Computed values

At the rVV10 level, an iodine atom occupying a selenium lattice site in Zr<sub>3</sub>S<sub>5</sub>Se (P1) (1 out of 4) shows a computed widest gap near the Fermi level of 0.850 eV and a computed gap between filled and empty levels of 0.000 eV. According to PET-OMat-S (machine-learned potential), TiWCu (P4/nmm) has a volume of 15 Å³/atom. At the HSE06 level, a (100)-cut slab of Ru<sub>5</sub>Rh (~12 Å slab cut parallel to the {10-11} planes of the hexagonal parent structure) shows a density of states within about 0.2 eV of the Fermi level of 0.777 states/eV per atom. According to PBEsol, the (100) surface plane of Mg<sub>8</sub>Pd<sub>2</sub>Sn<sub>3</sub> (Cmmm) (film 13.0 angstroms in thickness) has a surface energy of 0.6 J/m2. At the PBEsol level, the (110) surface plane of V<sub>3</sub>Se<sub>4</sub> (C2/m) (film 12.8 angstroms in thickness) (remark: not the ground state) shows a density of states within about 0.2 eV of the Fermi level of 0.659 states/eV per atom, a spin polarisation near the Fermi level of 27.90 % and a largest spin moment on one atom of 1.722 μB. According to PBEsol+DMFT, a manganese atom occupying a chromium lattice site in NiCr<sub>2</sub>Te<sub>4</sub> (I4<sub>1</sub>/amd) (1 out of 8) has a largest lasting moment of a d shell in the paramagnet of 3.220 μB and a largest instantaneous moment of a d shell of 3.462 μB. According to r2SCAN, a carbon atom occupying a boron lattice site in Mg<sub>2</sub>B (P-3m1) (1 out of 18) has a density of states within about 0.4 eV of the Fermi level of 0.278 states/eV per atom. At the r2SCAN level, Sr<sub>4</sub>Mg<sub>3</sub>Zn<sub>2</sub> (C2/m) shows a lattice constant a of 17.59 Å, a lattice constant b of 4.455 Å, a lattice constant c of 8.049 Å, a density of 3.067 g/cm³, a mean distance to the nearest neighbour of 3.104 Å and a β of the conventional cell of 107.9 °. At the r2SCAN level, the (100) surface plane of Na<sub>2</sub>HgSnSe<sub>4</sub> (I-4) (film 10.1 angstroms in thickness) shows an ionization potential of 5.5 eV. According to PET-OMat-S (machine-learned potential), CdPbAsP (Cc) has a formation energy of 0.1 eV/atom. At the PBEsol level, tetragonal yttrium oxide chloride (P4/nmm) shows a formation energy of -3.2 eV/atom. In the lab, it shows a formation enthalpy of -1005 kJ/mol (powder, 298 K, solution calorimetry in 4 N HCl). At the SCAN+rVV10 level, the neutral lanthanum vacancy in lanthanum orthoniobate (LaNbO<sub>4</sub>) (P2<sub>1</sub>) (24-atom host supercell, chemical potentials taken from the elemental phases) (remark: doubtful: it includes the strain energy of another functional's geometry) shows a formation energy of 14.6 eV. According to PBEsol, a lutetium atom occupying a strontium lattice site in monoclinic double perovskite Sr<sub>2</sub>CaMoO<sub>6</sub> (1 out of 8) (remark: doubtful) has a net spin moment of the cell of 0.169 μB and a largest spin moment on one atom of 0.027 μB. At the HSE06 level, an indium atom occupying a zinc lattice site in La<sub>2</sub>Rh<sub>3</sub>ZnP<sub>4</sub> (P-4m2) (1 out of 4) (remark: doubtful) shows a substitution energy of 0.7 eV. At the OFR2 level, an antimony atom occupying a bismuth lattice site in Sr<sub>4</sub>PBiO (I4mm) (1 out of 5) (remark: doubtful: it includes the strain energy of another functional's geometry) shows a substitution energy of -0.3 eV. At the HSEsol level, F substituting for S in Cu3AsS4 (P-43m) (1 in 16) (remark: doubtful: the average over energy may be far from the value at the Fermi level itself, and can even change the other way) shows a density of states within about 0.4 eV of the Fermi level of 0.212 states/eV per atom. At the HSE06 level, the (101) surface of NbSn2 (I4/mcm) (8.6 Å film) shows a density of states within about 0.2 eV of the Fermi level of 0.347 states/eV per atom. According to BEEF-vdW, a mercury atom occupying a thallium lattice site (site 1 of 2) in CsRbTl<sub>2</sub>I<sub>4</sub> (P2/m) (1 out of 8) has a net spin moment of the cell of 1.002 μB and a largest spin moment on one atom of 0.313 μB. According to PBEsol, the (100) surface plane of CoZnSn (Ama2) (film 10.3 angstroms in thickness) has a work function of 4.5 eV. At the PBEsol level, the (110) surface plane of La<sub>2</sub>Ni<sub>2</sub>Ga (Cmmm) (film 11.3 angstroms in thickness) shows a density of states within about 0.2 eV of the Fermi level of 0.800 states/eV per atom. According to PBEsol, ordered Sn<sub>0.5</sub>Ge<sub>0.5</sub> (R3m) has a density of states within about 0.4 eV of the Fermi level of 0.076 states/eV per atom. According to BLYP+D3, the (100) surface plane of LiCl<sub>2</sub> (P-1) (film 10.5 angstroms in thickness) has a computed band gap of 2.7 eV. According to r2SCAN, the neutral nickel vacancy (9-fold site) in Sc<sub>3</sub>Ni<sub>2</sub>In<sub>4</sub> (P-6) (27-site supercell) has a density of states within about 0.4 eV of the Fermi level of 0.431 states/eV per atom. At the BEEF-vdW level, an iridium atom occupying a zinc lattice site in spinel zinc gallium oxide (Fd-3m) (1 out of 4) shows a net spin moment of the cell of 3 μB and a largest spin moment on one atom of 2.162 μB. At the HSE12s level, Cr<sub>2</sub>Rh<sub>3</sub>Zn (P4/mmm) shows a density of states within about 0.2 eV of the Fermi level of 0.417 states/eV per atom, a spin polarisation near the Fermi level of 45.68 % and a largest spin moment on one atom of 3.336 μB. At the r2SCAN level, TiVWCo9 (R3m) (remark: doubtful: it includes the strain energy of another functional's geometry) shows a formation energy of 0.0 eV/atom. According to PET-MAD-S 1.6 (machine-learned potential), the (11-20) surface plane of TiV<sub>3</sub>C<sub>2</sub>P<sub>2</sub> (P3m1) (film 4.6 angstroms in thickness) has a surface energy of 2.6 J/m2. At the r²SCAN+SOC level, a neutral H interstitial in BaPdN (P42/mmc) (24-atom cell, from the pure elements) (remark: doubtful: it includes the strain energy of another functional's geometry) shows a formation energy of 0.3 eV. According to MACE-MPA-0 (machine-learned potential), Rb<sub>3</sub>Tl<sub>2</sub>AgO<sub>2</sub>S (P-4m2) has a formation energy of -0.7 eV/atom. At the PBEsol+DMFT level, an arsenic atom occupying a gallium lattice site in MAX-phase Ti<sub>2</sub>GaC (1 out of 8) shows a largest lasting moment of a d shell in the paramagnet of 0.064 μB and a largest instantaneous moment of a d shell of 1.558 μB. According to r2SCAN, a neutral titanium-on-gallium antisite defect in HfTiZnGa (I-4m2) (32-atom host supercell, chemical potentials taken from the elemental phases) has a formation energy of 1.6 eV. At the r2SCAN level, the (100) surface plane of ordered In<sub>0.4</sub>Al<sub>0.6</sub>N (C2) (film 10.9 angstroms in thickness) shows an ionization potential of 4.1 eV.